Computed values

Formula  Symmetry  System  observed  Functional  Remark  Result
Al7P6As  Imm2  neutral Al vacancy (site 2 of 4), 28-atom cell, from the pure elements  -  SCAN+rVV10  doubtful: it includes the strain energy of another functional's geometry  E<sub>form</sub> 5.6 eV
LiNaPo  P4/nmm  Cd-on-Li substitution (Cd<sub>Li</sub>), 1-in-8 replacement  -  optB88-vdW  doubtful: it includes the strain energy of another functional's geometry  ΔE<sub>sub</sub> 2.1 eV
Ga<sub>4</sub>NiCo<sub>2</sub>Ir  R-3m  (11-20)-oriented surface, film 8.2 angstroms in thickness  -  r2SCAN  -  average nearest-neighbor distance 2.474 Å; film thickness t from the outermost nuclear positions 6.464 Å; minimum atomic pair distance r<sub>min</sub> 2.430 Å
GaAl3BAs5  R3m  -  -  PBEsol  -  bulk modulus K 77 GPa
cotunnite-type MnF2  Pnma  (001) surface, 10.3 Å film  bulk MnF2 (rutile, P42/mnm): band gap = 9.0 eV  HSE06  not the ground state; doubtful: the cells may differ in a second way, such as a distortion that only some of them made, so their differences needn't come from the stated change  calculated band-gap energy 4.3 eV
TaNbMoS5Se  P1  -  -  r2SCAN+D3(BJ)  -  mean separation ⟨d⟩ between niobium and its 6 closest neighbors 2.483 Å
IrTiHf<sub>2</sub>O<sub>8</sub>  -  (010)-oriented slab, thickness ≈ 10 Å, indexed as {110} in the underlying tetragonal cell, Se substituted for the outermost O  -  HSE06  -  work function φ 5.9 eV
PtFr<sub>2</sub>I<sub>6</sub>  -  (111)-oriented slab, thickness ≈ 13 Å, indices referred to the ordered cell  -  HSE06  -  calculated min. direct gap 1.595 eV
Y<sub>5</sub>La<sub>3</sub>S<sub>8</sub>  R-3m  neutral H in an interstitial position (H<sub>i</sub>), vs. pure elements, 32 atoms/cell  -  vdW-DF2  doubtful: it includes the strain energy of another functional's geometry  E<sub>form</sub> 0.0 eV
Ga<sub>2</sub>NiPd<sub>3</sub>La<sub>2</sub>  P3m1  neutral antisite Ga on the Pd sublattice (Ga<sub>Pd</sub>) (site 1 of 3), vs. pure elements, 32 atoms/cell  -  r2SCAN  -  E<sub>form</sub> 0.8 eV
Al<sub>3</sub>Ga<sub>3</sub>P<sub>4</sub>As<sub>2</sub>  P-4m2  In-on-Ga substitution (In<sub>Ga</sub>) (next to 4 As), 1-in-12 replacement  -  LDA  doubtful: it includes the strain energy of another functional's geometry  ΔE<sub>sub</sub> 0.5 eV
AlIn<sub>2</sub>NP<sub>2</sub>  Imm2  -  -  r2SCAN  -  CBM effective mass 0.10 m₀
L12 Pt3Ag  Pm-3m  -  volume = 14.83 Å³/atom (diffraction)  r2SCAN+SOC  -  volume per atom 16 Å³ per atom
Rh<sub>4</sub>FeZrMg<sub>2</sub>  P4/mmm  Li-on-Mg substitution (Li<sub>Mg</sub>) (site 1 of 2), 1-in-8 replacement  -  r2SCAN  -  a 4.375 Å; length of lattice vector c 6.200 Å; average distance from the dopant site to its 8 nearest neighbors 2.614 Å; atomic volume change ΔΩ/Ω<sub>0</sub> -0.913 %
NbHf<sub>3</sub>S<sub>8</sub>  P-3m1  Br-on-S substitution (Br<sub>S</sub>) (site 3 of 4), 1-in-24 replacement  -  LDA  doubtful: it includes the strain energy of another functional's geometry  ΔE<sub>sub</sub> -0.1 eV
Zn<sub>3</sub>Rh<sub>4</sub>Sb  I4/mmm  neutral antisite Zn on the Sb sublattice (Zn<sub>Sb</sub>), vs. pure elements, 32 atoms/cell  -  OFR2  doubtful: it includes the strain energy of another functional's geometry  E<sub>form</sub> 0.2 eV
monoclinic gallium(II) telluride  C2/m  Hg-on-Ga substitution (Hg<sub>Ga</sub>) (site 1 of 3), 5.56% Hg substitution  -  rVV10  doubtful  total magnetization of the cell 0.136 Bohr magnetons; largest atomic spin magnetic moment 0.015 Bohr magnetons
MnMoV<sub>6</sub>  Cmmm  -  -  r2SCAN  -  electronic density of states near the Fermi level (within about 0.4 eV) 1.116 states/eV per atom
Pd<sub>6</sub>FeMg  P4/mmm  -  -  r2SCAN  -  electronic density of states near the Fermi level (within about 0.4 eV) 0.723 states/eV per atom; spin polarisation in the vicinity of the Fermi level -21.24 %; largest atomic spin magnetic moment 3.467 Bohr magnetons
AlGa<sub>4</sub>P<sub>3</sub>Sb<sub>2</sub>  Cm  (010)-oriented surface, film 8.1 angstroms in thickness  -  LDA  -  ionization energy 5.2 eV
Pt<sub>3</sub>Zr<sub>2</sub>Si<sub>4</sub>  P2<sub>1</sub>/c  -  -  r2SCAN  -  a 7.666 Å; lattice parameter b 7.186 Å; length of lattice vector c 5.464 Å
Rh<sub>4</sub>YGe<sub>2</sub>  P4<sub>2</sub>/mnm  (001)-oriented surface, film 5.8 angstroms in thickness  -  HISS  -  calculated band-gap energy 0.0 eV
CuSr<sub>2</sub>Sb  I4/mmm  -  -  optB88-vdW  -  elastic modulus C<sub>44</sub> 18.70 GPa; ν (Hill average) 0.239; longitudinal wave speed c<sub>L</sub> in a polycrystal 3.617 km/s; transverse sound velocity v<sub>t</sub> of the polycrystalline aggregate 2.117 km/s; Θ<sub>D</sub> (elastic) 224.6 K
Ga<sub>3</sub>BP<sub>4</sub>  P-4m2  Si-on-Ga substitution (Si<sub>Ga</sub>) (site 2 of 2), 1-in-12 replacement  -  r2SCAN  -  a 3.685 Å; length of lattice vector c 10.48 Å; average distance from the dopant site to its 4 nearest neighbors 2.252 Å; atomic volume change ΔΩ/Ω<sub>0</sub> -0.801 %